r2SCAN gives Ti2Nb3Cu2 (space group I4/mmm) an average volume per atom of 15.8 A^3/atom.
r2SCAN predicts that cubic CaTiO3 (space group Pm-3m) has an average volume per atom of 11.4 A^3/atom. Experimentally, CaTiO3 (Pnma) has a volume of 11.17 Å³/atom (diffraction).
r2SCAN gives Si<sub>15</sub>As<sub>11</sub> (space group P2/m, No. 10) an average volume per atom of 26.1 A^3/atom.
r²SCAN+rVV10 predicts that Th<sub>2</sub>SBr<sub>2</sub> (space group R-3m, No. 166) has an average volume per atom of 28.4 A^3/atom.
r²SCAN+rVV10 gives KNaCuAsS<sub>4</sub> (space group I-4, No. 82) an average volume per atom of 22.5 A^3/atom.
r2SCAN predicts that Pd<sub>2</sub>GaVO<sub>4</sub> (space group R-3m, No. 166) has an average volume per atom of 11.3 A^3/atom.
r²SCAN+U predicts that Cd<sub>2</sub>Ni<sub>3</sub>O<sub>8</sub> (space group C2/m, No. 12) has an average volume per atom of 10.8 A^3/atom.
r2SCAN predicts that La<sub>2</sub>NiZnP<sub>4</sub> (space group I-42d, No. 122) has an average volume per atom of 19.4 A^3/atom.
r2SCAN gives KZn2ScO4 (space group R-3m, no. 166) an average volume per atom of 12.7 A^3/atom.
r2SCAN predicts that Co3GeSi5 (space group Imm2) has an average volume per atom of 12.8 A^3/atom.
r²SCAN+rVV10 predicts that ordered Cd<sub>0.5</sub>Zn<sub>0.5</sub>SiP<sub>2</sub> (space group I-4, No. 82) has an average volume per atom of 19.9 A^3/atom.
r²SCAN+D4 gives anorpiment (As<sub>2</sub>S<sub>3</sub>) an average volume per atom of 25.0 A^3/atom. In the lab, As2S3 (P-1) shows a volume of 24.42 Å³/atom (diffraction).
r²SCAN+rVV10 gives CsAu<sub>2</sub> (space group Pmma, No. 51) an average volume per atom of 33.7 A^3/atom.
r2SCAN predicts that Mn2BiTe (space group P-6m2) has an average volume per atom of 24.6 A^3/atom.
r2SCAN gives CrTi<sub>3</sub>O<sub>3</sub>N<sub>3</sub> (space group R3, No. 146) an average volume per atom of 10.2 A^3/atom.
r2SCAN gives LaNdRhIrO<sub>6</sub> (space group Cm, No. 8) an average volume per atom of 12.2 A^3/atom.